SnSSe, sheet, +1.5% biaxial strain in its plane / PBEsol+SOC / electron effective mass: 0.36 mₑ
TaNb2P3 in Immm / GGA-PBE / V/N: 16.4 Å³ per atom
In6ScBN8 in P-42m / GGA-PBEsol / V/N: 13.7 Å³ per atom
orthorhombic Ta₂O₅ in Cmmm, No. 65, under biaxial strain of +2.4% in the (010) plane / PET-MAD-S 1.6 (machine-learned potential) / E(ε) − E(0): 23.68 meV atom⁻¹ / mean in-plane stress (negative in compression): 10.90 GPa
SnPbSSe, two-dimensional crystal, +2.25% in-plane biaxial strain / DFT-LDA / computed minimum direct energy gap: 0.900 eV
monoclinic YGaInN₃ in Cm, No. 8 / PET-OMAD-S (machine-learned potential) / V/N: 14.7 Å³ per atom
rutile NbO2 in P42/mnm, at 6 GPa / PET-OMat-S (machine-learned potential) / V/N: 12.0 Å³ per atom [observed: NbO2 (I41/a) at ambient pressure: volume = 11.72 Å³/atom (diffraction)]
SrZrC4 in C2/m / SevenNet-0 (machine-learned potential) / VRH shear modulus G: 29.63 GPa / Young's modulus E in the Hill approximation: 80.79 GPa / ν_VRH: 0.363 / longitudinal wave velocity of the polycrystalline aggregate: 5.598 km/s / isotropic aggregate VS: 2.595 km/s / Debye temperature from elastic constants: 358.7 K
CdZnGeO4 in Pmma / MACE-MPA-0+D3(BJ) (machine-learned potential) (remark: without LO-TO splitting) / maximum zone-center phonon frequency (no LO-TO splitting): 720 cm^-1
hexagonal HfN in P6₃/mmc, No. 194, under uniaxial strain of +0.8% in the [0001] direction / PET-MAD-S 1.6 (machine-learned potential) / V/N: 11.6 Å³ per atom [observed: unstrained HfN (Fm-3m): volume = 11.53 Å³/atom (diffraction)]
rhombohedral GeSb₂Te₄ in R3̄m, No. 166, under biaxial strain of +0.5% in the (101̄0) plane / GGA-PBE / computed band gap: 0.00 eV
orthorhombic NbRuCo in Imma, No. 74, under biaxial strain of -2% in the (100) plane / GGA-PBEsol / DOS within ~0.2 eV of EF: 1.319 states/eV per atom / E(ε) − E(0): 16.48 meV atom⁻¹ / mean in-plane stress (negative in compression): -9.971 GPa